| compound | symmetry | case | theory | remark | result | observed |
|---|---|---|---|---|---|---|
| Pb2Cd3SSe4 | Imm2 | - | GGA-PBEsol | doubtful | mean electronic relative permittivity 12.61; long-wavelength refractive index (mean over directions) 3.550 | - |
| CaMn$_{2}$Sn$_{2}$ | I4/mmm | using the BaMn$_{2}$Sn$_{2}$ cell parameters | PET-OMat-S (machine-learned potential) | - | lowest optical phonon at the zone centre (negative if imaginary) 29.66 cm⁻¹ | - |
| Pb$_{3}$SeTe$_{2}$ | Immm | (001) in-plane biaxial strain of +2%, no out-of-plane cell relaxation | r²SCAN | - | theoretical smallest direct gap 0.952 eV | - |
| BaHfP2 | C2/m | - | TM | - | theoretical band gap 0.00 eV | - |
| Zr$_{2}$RuIn | P4/mmm | at 8 GPa | PET-OMAD-S (machine-learned potential) | without LO-TO splitting | top optical phonon 218 cm-1 | - |
| In$_{2}$Al$_{3}$P$_{2}$As$_{3}$ | R3m | - | DFT-LDA | - | hole mass (harmonic mean over directions) 0.225 m_e | - |
| BaSr$_{2}$MgTe$_{4}$ | Cmmm | - | HSE | - | theoretical band gap 2.29 eV | - |
| Na2HgSiSSe3 | Cm | - | PET-OMAD-S (machine-learned potential) | - | energy of formation -0.68 eV/atom | - |
| ordered Zr$_{0.5}$Ti$_{0.5}$N | P$\bar{6}$m2 | - | BLYP | - | density of states within about 0.2 eV of the Fermi level 0.280 states/eV per atom; mean Fermi velocity 4.162 10⁵ m/s | - |
| ordered PbS$_{0.25}$Te$_{0.75}$ | R$\bar{3}$m | - | PET-OMAD-S (machine-learned potential) | - | energy of formation -0.40 eV/atom | - |
| LiAgCu | P3m1 | - | r2SCAN+D3(BJ) | - | energy of formation 0.05 eV/atom | - |
| D022 tantalum trialuminide | - | (100) in-plane biaxial strain of -1.5% | PBEsol+SOC | - | density of states within about 0.2 eV of the Fermi level 0.156 states/eV per atom; mean Fermi velocity 3.110 10⁵ m/s; energy relative to the unstrained cell 6.465 meV/atom; mean in-plane stress, positive in tension -4.569 GPa | - |
| ScAl$_{5}$N$_{6}$ | P31m | using the GaAl$_{5}$N$_{6}$ cell parameters | DFT-LDA | - | theoretical smallest direct gap 4.012 eV | - |
| NbTa2Mo5 | I4/mmm | - | r²SCAN | - | theoretical band gap 0.00 eV | - |
| TlNbO3 | R3m | - | MACE-MPA-0 (machine-learned potential) | - | elastic constant C11 159.1 GPa; elastic constant C12 78.75 GPa; elastic constant C13 49.23 GPa; elastic constant C33 156.0 GPa; elastic constant C44 5.00 GPa | - |
| calcite calcium carbonate | R$\bar{3}$c | (10$\bar{1}$0) in-plane biaxial strain of +1.5% | DFT-LDA | - | energy relative to the unstrained cell 1.868 meV/atom; mean in-plane stress, positive in tension 1.717 GPa | - |
| CdO | F-43m | at 12 GPa | r²SCAN | - | lattice constant a 4.943 Å; density 7.063 g/cm³; mean distance to the nearest neighbour 2.140 Å; shortest distance from Cd to its first shell of neighbours 2.140 Å; longest distance from Cd to its first shell of neighbours 2.140 Å; change in volume -8.649 % | CdO (rock-salt, Fm-3m) at ambient pressure: density 8.15 g/cm³ |
| LaIrZn | P-6m2 | - | optB88-vdW | - | density of states within about 0.2 eV of the Fermi level 0.515 states/eV per atom | - |
| MgHg$_{6}$Te$_{7}$ | R3m | - | PET-MAD-S 1.6+D3(BJ) (machine-learned potential) | - | energy of formation -0.31 eV/atom | - |
| TaVIn | Imma | - | r2SCAN+SOC | - | volume 17.3 Å³/atom | - |
| MgCdIn$_{4}$O$_{8}$ | F$\bar{4}$3m | - | GGA-PBEsol | - | volume 13.4 Å³/atom | - |
| NbPt$_{3}$ | Pm$\bar{3}$m | (001) in-plane biaxial strain of +1% | GGA-PBEsol | - | density of states within about 0.2 eV of the Fermi level 1.351 states/eV per atom; mean Fermi velocity 2.374 10⁵ m/s; energy relative to the unstrained cell 3.085 meV/atom; mean in-plane stress, positive in tension 3.143 GPa | - |
| La2STeH2 | P-3m1 | - | M06-SX | - | theoretical band gap 2.61 eV | - |
| ordered GeTe$_{0.25}$Se$_{1.75}$ | P3m1 | - | GGA-PBEsol | - | bulk modulus 29 GPa | - |
| ZrTa$_{2}$W$_{3}$ | P4/mmm | - | GGA-PBEsol | - | bulk modulus 222 GPa | - |
| TiCd$_{2}$Sn | P4/mmm | - | GGA-PBEsol | - | resistivity times mean free path, ρλ (mean over directions) 16.50 10⁻¹⁶ Ω m²; resistivity times mean free path, ρλ (in the basal plane) 15.63 10⁻¹⁶ Ω m²; resistivity times mean free path, ρλ (along c) 18.55 10⁻¹⁶ Ω m²; Poisson's ratio (Hill average) 0.302; longitudinal speed of sound in a polycrystal 4.160 km/s; transverse speed of sound in a polycrystal 2.215 km/s | - |
| CaLa$_{2}$Ir | R3m | - | GGA-PBEsol | - | elastic constant C13 15.83 GPa; elastic constant C33 29.51 GPa; elastic constant C44 10.16 GPa; Poisson's ratio (Hill average) 0.306; longitudinal speed of sound in a polycrystal 2.638 km/s; transverse speed of sound in a polycrystal 1.395 km/s | - |
| hexagonal tantalum diboride | - | (10$\bar{1}$0) in-plane biaxial strain of +1.2% | HSE | - | density of states within about 0.2 eV of the Fermi level 0.290 states/eV per atom; mean Fermi velocity 10.10 10⁵ m/s; energy relative to the unstrained cell 5.527 meV/atom; mean in-plane stress, positive in tension 7.989 GPa | - |
| V$_{5}$Cr | P4/mmm | using the Ta$_{5}$Cr cell parameters | DFT-LDA | doubtful | net moment 0.25 μB/atom | - |
| La2Ni2SiAs | P-6m2 | - | r²SCAN | - | resistivity from phonons at 300 K (in the basal plane) 24.89 μΩ cm; resistivity from phonons at 300 K (along c) 587.3 μΩ cm; electron-phonon coupling constant λ 0.270; electrons' mean free path at 300 K 7.590 nm | - |
| GaN (gallium nitride) | - | +4.5% [1$\bar{1}$00]/[11$\bar{2}$0] shear strain | Stillinger-Weber (force field) | without LO-TO splitting | top optical phonon 867 cm-1 | unstrained GaN (P63mc): highest zone-centre phonon 692 cm⁻¹ (300 K, inelastic x-ray scattering) |
| Ge8Si7C | R3m | - | optB88-vdW | doubtful: it includes the strain energy of another functional's geometry | energy of formation 0.21 eV/atom | - |